First-principles data

tetragonal NaAgZnSnS4 (space group I-4), (100) in-plane biaxial strain of +3% / HSE06 / calculated band gap: 2.00 eV
tetradymite-type Sb2SeTe2, (11-20) in-plane biaxial strain of -2% / rVV10 / calculated band gap: 0.00 eV; vs experiment: unstrained Sb2SeTe2 (R-3m): band gap = 0.34 eV (296 K, optical transmission)
rhombohedral Ba6Pt5O15 (space group R32) / vdW-DF2 (remark: doubtful: a missing or small moment may come from starting with too little spin, or none) / calculated band gap: 0.00 eV
monoclinic TaPtSe4 (space group P2/m), external pressure of 0.5 GPa / LDA / calculated band gap: 0.00 eV
orthorhombic ScGa2YN4 (space group Pmm2) / PBEsol / calculated band gap: 1.17 eV
monoclinic BaLaNiSbO6 (space group Cm) / PBEsol / calculated band gap: 0.59 eV
orthorhombic HfTiNi (space group Pnma) / HSE06 / calculated band gap: 0.00 eV
orthorhombic iodine azide (space group Cmc21), external pressure of 4 GPa / LDA / calculated band gap: 0.91 eV